1. Ta2OsPtSn2 (space group I-42d): r2SCAN meta-GGA net moment 0.00 μB per atom
2. rubidium germanium bromide (space group #33): r²SCAN+rVV10 calculated least direct gap 2.12 eV
3. Mg₄Pt₃Sb₄ (space group #215): r2SCAN meta-GGA density 7.93 g/cm³, cohesive energy 3.78 eV/atom, states at Fermi level 0.341 per eV per atom
4. RuCu₂Ga₃ (space group #65): DFT (PBEsol) phonon-limited resistivity at 300 K along the best direction 7.74 μΩ cm, ratio of the highest to the lowest resistivity by direction 4.29, resistivity at 300 K of a square wire 8 nm wide 12.0 μΩ cm
5. ScSe (space group P63/mmc): anisotropic Eliashberg theory in PBEsol superconducting temperature by anisotropic Eliashberg theory 0.1 K
6. KLuSe2 (space group R-3m): a calculation of effective masses (r²SCAN on HSE06's structure, without spin-orbit coupling) hole mass in the lightest direction 0.49 mₑ, hole mass in the heaviest direction 3.73 mₑ, holes' distance to the next band at their edge 0.00 eV, electrons' least distance to the next band, among the states near their edge 2.22 eV, holes' least distance to the next band, among the states near their edge 0.00 eV, mean mass of the heavier carrier in r2SCAN 0.68 mₑ
7. RbHgScSe3 (space group Cmcm), gap: own, wavelength: 2000, thickness: 500: r²SCAN+rVV10 with independent particles and r²SCAN+rVV10's gap electronic permittivity by independent particles 7.28
8. Lu₇Y₂Pd₅Cu₂ (space group #99): r2SCAN meta-GGA density 9.94 g/cm³, energy above competing phases 31 meV/atom, cohesive energy 4.80 eV/atom, states at Fermi level 0.74 per eV per atom
9. chromium tetraphosphide (space group #15): r2SCAN meta-GGA net moment 0.00 μB per atom
10. K₄BeP₂ (space group #166): r2SCAN meta-GGA volume 32.2 Å³ per atom [observed: volume = 32.36 Å³/atom (diffraction)]
11. spinel-type lithium molybdate: r2SCAN meta-GGA volume 10.6 Å³ per atom [observed: Li2MoO4 (R-3): volume = 13.49 Å³/atom (150 K, diffraction)]
12. CsTh₂Te₆ (space group #38): r²SCAN+rVV10, for the best-conducting or the mean polarisation photon energy at which transitions between bands give an ε2 of 1 for the best-conducting or the mean polarisation 1.24 eV
13. TaRuP (space group F-43m), temperature: 300: Boltzmann equation in PET-OMat, on a structure that the potential relaxed and DFT didn't mean lattice thermal conductivity at 300 K by the Boltzmann equation in a learned potential 28.57 W/(m K), lattice thermal conductivity in its best direction at 300 K by the Boltzmann equation in a learned potential 28.57 W/(m K), lattice thermal conductivity in its worst direction at 300 K by the Boltzmann equation in a learned potential 28.57 W/(m K), ratio of the best direction's lattice thermal conductivity to the worst's at 300 K by the Boltzmann equation in a learned potential 1.00, mean lattice thermal conductivity with one isotope of each element at 300 K by the Boltzmann equation in a learned potential 29.17 W/(m K), mean width of the phonons, as a share of their frequency, at 300 K by the Boltzmann equation in a learned potential 0.5 %
14. LiReIr4Zn2 (space group P-6m2): DFT (PBEsol) resistivity at 300 K 15.8 μΩ cm
15. rhodium ditelluride (space group #205): r²SCAN+rVV10 net moment 0.00 μB per atom
16. hydrogen chloride (space group #129): r²SCAN+D4 field gradient Vzz at Cl 31.92 10²¹ V/m², asymmetry η of the gradient at Cl 0.00, quadrupole resonance frequency of ³⁵Cl 31.53 MHz, quadrupole coupling of ³⁵Cl 63.05 MHz
17. chalcopyrite magnesium silicon nitride: HSE06 hybrid DFT energy of formation -1.22 eV per atom
18. Li₂RhPb (space group #216): r2SCAN meta-GGA share of sunlight that a flat surface absorbs 31 %, plasmonic quality −ε1/ε2 at 633 nm 0.80, reflectance at 633 nm 63 %, transmittance of daylight through a film 10 nm thick 43 %, contrast of the reflectance between polarisations at 633 nm 0 points, ratio of the second-greatest to the greatest of the three principal plasma energies 1
19. Al2O3 (space group P-3m1): r²SCAN+rVV10 energy of formation -3.13 eV per atom [observed: Al2O3 (corundum, R-3c): formation enthalpy = -1675.7 kJ/mol, or -3.4735 eV/atom (single crystal, 298.15 K, combustion calorimetry)]
20. hexagonal LiBH4 (space group P63mc): r²SCAN+rVV10 energy of formation -0.33 eV per atom [observed: LiBH4 (Pnma): formation enthalpy = -45 kcal/mol (298 K)]
21. cotunnite-type thorium dioxide: r2SCAN meta-GGA static permittivity 36.0 [observed: ThO2 (Fm-3m): static permittivity = 18.9 (low-frequency dielectric measurement)]
22. LiSc₃O₄ (space group #221): DFT (PBEsol) lowest plasma frequency of any direction 5.71 eV, highest plasma frequency of any direction 5.71 eV, root-mean-square Fermi velocity 8.00 10⁵ m/s, resistivity times mean free path 12.0 10⁻¹⁶ Ω m², resistivity times mean free path, along the best axis 12.0 10⁻¹⁶ Ω m², resistivity times mean free path, along the worst axis 12.0 10⁻¹⁶ Ω m²
23. ZnAu(CN)₃ (space group #46): r²SCAN, of the electrons alone, at long wavelengths refractive index 1.538, birefringence 0.213
24. CaBeAs₂ (space group #139): r²SCAN, for the best-conducting or the mean polarisation energy of the lowest plasmon for the best-conducting or the mean polarisation 16.33 eV
25. Rb₂K₂Nb₂O₇ (space group #164): r²SCAN+rVV10 net moment 0.00 μB per atom
26. alumotantite (aluminum tantalate): r2SCAN meta-GGA volume 10.0 Å³ per atom [observed: volume = 10.06 Å³/atom (diffraction)]
27. AuInO₂ (space group #166): vdW-DF-cx energy of formation -1.03 eV per atom
28. antifluorite diiridium phosphide: DFT (PBEsol) resistivity at 300 K of a square wire 8 nm wide, with spin-orbit coupling 16.7 μΩ cm
29. copper(I) iodide-IV: r2SCAN meta-GGA density-of-states mass of the electrons 0.25 mₑ, electron mass in the lightest direction 0.19 mₑ, electron mass in the heaviest direction 0.30 mₑ, electrons' distance to the next band at their edge 1.47 eV, density-of-states mass of the holes 3.42 mₑ, hole mass in the lightest direction 1.14 mₑ [observed: CuI (F-43m): electron mass = 0.3 m_e (from emission band temperature shift, exciton-electron collision emission); CuI (γ, F-43m): hole mass = 1.4 m_e]
30. PtCu4Al2 (space group I4/mmm): r2SCAN meta-GGA energy of formation -0.37 eV per atom
31. RbLiWO₄ (space group #173): r2SCAN meta-GGA electronic permittivity 2.50, lowest optical vibration at Γ 36 cm⁻¹, highest vibration at Γ, with the longitudinal shift 963 cm⁻¹
32. Li₄Zn₃Ge (space group #115), wavelength: 633, thickness: 10: PBEsol, from the optical spectrum plasma energy of the free electrons 5.82 eV